| crystal | space group | case | method | remark | result | measured |
|---|---|---|---|---|---|---|
| Li₈VO₆ | R-3, no. 148 | (0001) in-plane biaxial strain of -1% | SCAN | - | largest local magnetic moment (spin contribution) 1.017 μB | - |
| MnGa₄ | Im-3m, no. 229 | +3% strain along [111], no Poisson relaxation | DFT (PBE) | - | largest local magnetic moment (spin contribution) 1.305 μB; energy relative to the unstrained structure 7.661 meV atom⁻¹; uniaxial tensile stress (negative in compression) 4.579 GPa | unstrained MnGa4 (cubic PtHg4 type, Im-3m): ordered moment = 0.8 μB (for Mn, 1.5 K, neutron powder diffraction) |
| rhombohedral BiFeO₃ | R3c, no. 161 | +1% biaxial strain in (0001), no Poisson relaxation | DFT (PBE) | - | largest local magnetic moment (spin contribution) 3.716 μB; energy relative to the unstrained structure 2.036 meV atom⁻¹; average of the two in-plane principal stresses (tension taken as positive) 2.893 GPa | BiFeO3 (R3c): ordered moment = 3.9 μB (for Fe, give or take 0.2, including the spin that spreads onto neighbouring oxygen, at 5 K, by inelastic neutron scattering, on a single crystal) |
| stannite Cu₂CoSiS₄ | - | - | LAK | - | largest local magnetic moment (spin contribution) 2.424 μB | - |
| La₂Mn₂O₃Se₂ | I4/mmm, no. 139 | uniaxial strain ε = -2% along [100] | DFT (PBEsol) | - | largest local magnetic moment (spin contribution) 3.583 μB; energy relative to the unstrained structure 2.969 meV atom⁻¹; uniaxial tensile stress (negative in compression) -2.799 GPa | unstrained La2Mn2O3Se2 (tetragonal layered, I4/mmm): ordered moment = 4.5 μB (for Mn, neutron powder diffraction) |
| La2RuAlO6 | P4/mmm | - | DFT (PBE) | doubtful | largest local magnetic moment (spin contribution) 0.546 μB | - |
| La₄Mn₃O₁₂ | R-3, no. 148 | - | PBE+U | - | largest local magnetic moment (spin contribution) 3.100 μB | - |
| HfVTi₂O₈ | Cmmm, no. 65 | uniaxial strain ε = -1.6% along [100] | DFT (PBEsol) | - | largest local magnetic moment (spin contribution) 0.865 μB; energy relative to the unstrained structure 3.683 meV atom⁻¹; uniaxial tensile stress (negative in compression) -6.628 GPa | - |